Computed values

moncheite (PtTe2); SevenNet-l3i5 (machine-learned potential); average volume per atom: 26.1 Å³ per atom [experiment: volume = 24.43 Å³/atom (diffraction)]
SrSnSe2 (space group R-3m); PET-MAD-S 1.6 (machine-learned potential); average volume per atom: 29.4 Å³ per atom
Ge2SbAuTe5 (space group P3m1); DFT-PBE; average volume per atom: 27.9 Å³ per atom
PtNi5 (space group Pmmm); PET-OMat-S (machine-learned potential); average volume per atom: 11.7 Å³ per atom
Cu2InGaO4 (space group P-3m1); DFT-PBE; average volume per atom: 13.0 Å³ per atom
AlH3 (space group R-3c); PET-MAD-S 1.6 (machine-learned potential); average volume per atom: 8.5 Å³ per atom [experiment: AlH3 (Pnnm): volume = 9.52 Å³/atom (293 K, diffraction)]
alpha-quartz SiO2; MACE-MPA-0 (machine-learned potential); average volume per atom: 13.4 Å³ per atom [experiment: volume = 12.54 Å³/atom (diffraction)]
ZrScBC2 (space group Cmcm); DFT-r2SCAN; average volume per atom: 11.9 Å³ per atom